Simulation summary

Q: What does LDA give for LiTiRhSi [F-43m] (remark: without LO-TO splitting)?
A: The highest zone-center phonon frequency is 474 cm⁻¹.

In the lab, KAuO2 (Pmmm) shows a volume of 15.75 Å³/atom (diffraction).
Task: estimate the optB88-vdW result for KAuO2 [Cmcm].
Answer: volume 19.1 Å³ per atom

Task: estimate the PET-MAD-S 1.6 (machine-learned potential) result for MoRuGe [P-6m2].
Answer: elastic constant C44 65.23 GPa, Poisson's ratio (Hill average) 0.320, longitudinal speed of sound in a polycrystal 5.492 km/s, transverse speed of sound in a polycrystal 2.827 km/s and elastic Debye temperature 386.0 K

Q: What does MACE-MPA-0 (machine-learned potential) give for Nb2Ag [C2/m]?
A: The volume is 18.0 Å³ per atom.

Task: estimate the HSE06 result for RbBa2TaO5 [Immm] (under biaxial strain of -0.8% in the (010) plane).
Answer: theoretical smallest direct gap 4.900 eV

Task: estimate the vdW-DF2 result for RhNiAs [F-43m] (remark: doubtful: it includes the strain energy of another functional's geometry).
Answer: formation energy 0.10 eV per atom

Task: estimate the r2SCAN result for 2H-SiC (under biaxial strain of +0.75% in the (11-20) plane).
Answer: strain normal to the (11-20) plane -0.203 %

Q: What does PBEsol give for Rb2Pt3Se4 [Fmmm]?
A: The formation energy is -0.65 eV per atom.